DFT results

1. Y2MgSiSe6 (R-3, #148): SevenNet-l3i5 (machine-learned potential) shear modulus (Hill average) 20.20 GPa, Young's modulus (Hill average) 53.50 GPa, elastic constant C11 71.01 GPa, elastic constant C12 37.01 GPa, elastic constant C13 39.06 GPa, elastic constant C33 86.46 GPa
2. Ta2BaK2O7 (I4/mmm, #139): SevenNet-0 (machine-learned potential) (remark: without LO-TO splitting) highest zone-center phonon 769 cm-1
3. InAuCuPd (Pmmm, #47): HSE density of states within about 0.2 eV of the Fermi level 0.278 states/eV per atom, mean Fermi velocity 10.10 10⁵ m/s
4. Ru8W (I4/mmm, #139): r²SCAN lowest optical phonon at the zone centre (negative if imaginary) 117.9 cm⁻¹
5. L12 PtFe3 (Pm-3m, #221), +4.5% uniaxial strain along [110]: r2SCAN+SOC largest spin moment on one atom 3.078 μB, largest orbital moment on one atom, in size 0.096 μB [measured: unstrained PtFe3 (Pm-3m): ordered moment 2.7 μB (for Fe)]
6. AlRu2Ti (P4/mmm, #123): optB88-vdW (remark: doubtful: it includes the strain energy of another functional's geometry) formation energy -0.75 eV/atom
7. beta′-MoO3 (P21/c): HSE12 calculated band gap 3.14 eV [measured: MoO3 (orthorhombic alpha-MoO3, Pnma): band gap 3.2 eV]
8. AgCu7 (P-6m2, #187), +1.5% biaxial strain in the (10-10) plane: PBEsol+D3(BJ) calculated band gap 0.00 eV